Computed values

* rhombohedral Sb2Te3 in No. 166: SevenNet-0+D3(BJ) (machine-learned potential) (remark: without LO-TO splitting) highest phonon wavenumber at q = 0 (without LO–TO splitting) 168 cm^-1; vs measured: highest zone-centre phonon 165 cm⁻¹ (rhombohedral, Raman spectroscopy)
* rhombohedral ZnGaScO4 in No. 160: PBE calculated minimum vertical band gap 2.316 eV